Calculated properties

Within PBEsol, indium aluminum nitride (In$_{2}$AlN$_{3}$) (space group Imm2) (uniaxially strained by -3.6% along [001]) is found to have an a-axis length of 3.407 Å, a unit cell dimension b of 10.30 Å, a length of lattice vector c of 4.615 Å, a density of 6.123 g/cm^3, a mean nearest-neighbour distance of 1.978 Å and a d$_{min}$(Al–first shell) of 1.883 Å.

ordered Hg$_{0.5}$Zn$_{0.5}$Se (space group R3m) was studied in PBEsol0, where its calculated E$_{gap}$ equals 1.4 eV.

Within HSE06@PBE, an ultrathin sheet of PtS$_{2}$Se$_{4}$Sn$_{2}$ (under an in-plane biaxial strain of +1.6%) is found to have a calculated E$_{g}$ (direct) of 1.970 eV.

Within rVV10, simple cubic Ge (space group Pm-3m) is found to have a compression modulus of 64 GPa. In the lab, Ge (diamond cubic, Fd-3m) shows a bulk modulus of 77 GPa.